Simulation summary

Formula & Space group & Case & Theory & Calculated bandgap [eV] & measured \\
\hline
ordered WSe$_{0.5}$Te$_{1.5}$ & P3m1 & under biaxial strain of -1.6% in the (0001) plane & GW (G0W0 from LDA) & 0.99 & - \\
Al2AsSb & R3m & +1.5% biaxial strain in the (0001) plane & HSE06@PBE & 0.85 & - \\
ordered Zn$_{0.5}$Hg$_{0.5}$Te & R3m & under biaxial strain of +1% in the (0001) plane & DFT (LDA) & 0.00 & - \\
TiMoN2 & P-3m1 & at 15 GPa & LAK & 0.00 & - \\
Sb2POI & P4/nmm & - & DFT-r2SCAN & 0.00 & - \\
ScBN$_{2}$ & P3m1 & fixed AlBN$_{2}$ cell & optB88-vdW & 2.05 & - \\
Al3Ta3N8 & Pm & - & DFT-PBEsol & 1.44 & - \\
indium monotelluride & P6$_{3}$/mmc & uniaxial strain ∥ [11$\bar{2}$0]: +1.5%, transverse dimensions constant & PBE0 & 1.33 & InTe (P63/mmc): band gap 1.8 eV (film, 2 layers, scanning tunnelling spectroscopy) \\